Ni2Pd2GeSi3 (No. 6), (010)-plane biaxial strain: -2.4%; GGA-PBE; a 5.434 Å; lattice parameter b 3.508 Å; c 5.844 Å; crystal density 7.262 g/cm3; ⟨dNN⟩ 2.374 Å; shortest Si–neighbor distance in the first coordination shell 2.350 Å
GeSi3 (R3m), at 4 GPa; GGA-PBEsol; a 3.835 Å; c 18.77 Å; crystal density 3.269 g/cm3; ⟨dNN⟩ 2.334 Å; shortest Si–neighbor distance in the first coordination shell 2.320 Å; longest Si–X distance (X = first-shell neighbor) 2.375 Å
15R-SiC (R3m), +1% biaxial strain in the (0001) plane; r²SCAN; a 3.109 Å; c 37.71 Å; crystal density 3.164 g/cm3; ⟨dNN⟩ 1.893 Å; shortest C–neighbor distance in the first coordination shell 1.890 Å; longest C–X distance (X = first-shell neighbor) 1.901 Å [measured: unstrained SiC (15R, R3m): a = 3.073, c = 37.7 Å, density 3.21 g/cm³]
PbMg5S3Se3 (Cm), at 4 GPa; r²SCAN; a 14.70 Å; lattice parameter b 4.073 Å; c 9.879 Å; crystal density 3.772 g/cm3; ⟨dNN⟩ 2.452 Å; shortest Se–neighbor distance in the first coordination shell 2.479 Å
K2NiF4-type Ca2SiO4, (110)-plane biaxial strain: +2%; GGA-PBEsol; a 3.589 Å; c 11.84 Å; crystal density 3.752 g/cm3; ⟨dNN⟩ 1.967 Å; shortest Ca–neighbor distance in the first coordination shell 2.360 Å; longest Ca–X distance (X = first-shell neighbor) 2.576 Å [measured: Ca2SiO4 (K2NiF4 type, I4/mmm): a = 3.564, c = 11.66 Å (synthesized at 22-26 GPa, powder X-ray diffraction); unstrained Ca2SiO4 (α'): density 3.31 g/cm³]
SnO2 (P6222); GGA-PBE; a 6.035 Å; c 6.645 Å; crystal density 3.583 g/cm3; ⟨dNN⟩ 1.951 Å [measured: SnO2 (P42/mnm): density 6.99 g/cm³]
Cu3Au-type Zn3Ti; GGA-PBEsol; a 3.860 Å; crystal density 7.047 g/cm3; ⟨dNN⟩ 2.729 Å [measured: a = 3.932 Å (Cu3Au type (L1_2), X-ray diffraction)]
TaWS2Se2 (P-6m2), +3% biaxial strain in the (0001) plane; r2SCAN+D3(BJ); a 3.411 Å; c 12.49 Å; crystal density 7.744 g/cm3; ⟨dNN⟩ 2.521 Å; shortest W–neighbor distance in the first coordination shell 2.553 Å; longest W–X distance (X = first-shell neighbor) 2.553 Å
SnNi2Sc2S (No. 160), (0001)-plane biaxial strain: -2%; GGA-PBEsol; a 4.078 Å; c 20.48 Å; crystal density 6.050 g/cm3; ⟨dNN⟩ 2.439 Å; shortest S–neighbor distance in the first coordination shell 2.353 Å; longest S–X distance (X = first-shell neighbor) 2.950 Å
CoGe (R-3m); GGA-PBEsol; a 2.791 Å; c 10.97 Å; crystal density 8.859 g/cm3; ⟨dNN⟩ 2.437 Å; shortest Ge–neighbor distance in the first coordination shell 2.437 Å; longest Ge–X distance (X = first-shell neighbor) 2.437 Å [measured: CoGe (Ni3Sn4 type, C2/m): density 8.24 g/cm³ (pycnometric)]
FeCu2Ca3O6 (No. 123), (001)-plane biaxial strain: +1%; GGA-PBEsol; a 3.860 Å; c 9.477 Å; crystal density 4.694 g/cm3; ⟨dNN⟩ 2.061 Å; shortest Cu–neighbor distance in the first coordination shell 1.930 Å; longest Cu–X distance (X = first-shell neighbor) 1.930 Å
TiZrSrBaO6 (No. 216), at 5 gigapascals; GGA-PBEsol; a 8.025 Å; crystal density 5.913 g/cm3; ⟨dNN⟩ 2.137 Å; average of the 6 shortest interatomic distances from the Zr site 2.065 Å
Ta4GaTe4Se4 (F-43m); r²SCAN; a 10.96 Å; crystal density 8.171 g/cm3; ⟨dNN⟩ 2.559 Å [measured: a = 10.842 Å (295 K, diffraction)]
TiNb2CN2 (P-3m1); GGA-PBE; a 3.104 Å; c 7.612 Å; crystal density 7.157 g/cm3; ⟨dNN⟩ 2.171 Å
Sn2Zn4SiGeO12 (No. 146), at 10 gigapascals; GGA-PBE; a 5.101 Å; c 26.61 Å; crystal density 6.577 g/cm3; ⟨dNN⟩ 1.894 Å; shortest Zn–neighbor distance in the first coordination shell 1.954 Å; longest Zn–X distance (X = first-shell neighbor) 1.992 Å
WMoSe3Te (P3m1), -0.8% uniaxial strain along [0001]; PBE+D3(BJ); a 3.333 Å; c 12.91 Å; crystal density 8.616 g/cm3; ⟨dNN⟩ 2.565 Å; shortest Mo–neighbor distance in the first coordination shell 2.527 Å; longest Mo–X distance (X = first-shell neighbor) 2.701 Å
GeSi7 (No. 115); GGA-PBE; a 3.897 Å; c 11.01 Å; crystal density 2.675 g/cm3; ⟨dNN⟩ 2.380 Å; shortest Si–neighbor distance in the first coordination shell 2.373 Å; longest Si–X distance (X = first-shell neighbor) 2.414 Å
InCuAgNi3 (No. 187), at 2.5 gigapascals; GGA-PBEsol; a 4.224 Å; c 5.056 Å; crystal density 9.827 g/cm3; ⟨dNN⟩ 2.468 Å
VNb2N3 (No. 187), (0001)-plane biaxial strain: +1.2%; r²SCAN; a 2.927 Å; c 16.73 Å; crystal density 7.458 g/cm3; ⟨dNN⟩ 2.182 Å; shortest Nb–neighbor distance in the first coordination shell 2.216 Å; longest Nb–X distance (X = first-shell neighbor) 2.227 Å
PdNi9Al2 (P4/mmm); GGA-PBE; a 3.600 Å; c 10.72 Å; crystal density 8.231 g/cm3; ⟨dNN⟩ 2.516 Å; shortest Al–neighbor distance in the first coordination shell 2.512 Å; longest Al–X distance (X = first-shell neighbor) 2.546 Å
WNb (No. 65), at 6 gigapascals; GGA-PBE; a 3.203 Å; lattice parameter b 4.518 Å; c 4.567 Å; crystal density 13.90 g/cm3; ⟨dNN⟩ 2.769 Å; shortest Nb–neighbor distance in the first coordination shell 2.769 Å
Sn3STe2 (No. 164), uniaxial strain ε = +1% along [0001]; GGA-PBEsol; a 4.314 Å; c 10.60 Å; crystal density 6.255 g/cm3; ⟨dNN⟩ 3.020 Å; shortest Sn–neighbor distance in the first coordination shell 2.911 Å; longest Sn–X distance (X = first-shell neighbor) 3.132 Å
PdTl2Cl4 (No. 123); GGA-PBE; a 7.247 Å; c 4.309 Å; crystal density 4.821 g/cm3; ⟨dNN⟩ 2.623 Å [measured: a = 7.163, c = 4.282 Å (diffraction)]
GaIn3Sb4 (No. 156), (0001)-plane biaxial strain: +3%; GGA-PBEsol; a 4.663 Å; c 14.71 Å; crystal density 5.402 g/cm3; ⟨dNN⟩ 2.792 Å; shortest In–neighbor distance in the first coordination shell 2.833 Å; longest In–X distance (X = first-shell neighbor) 2.846 Å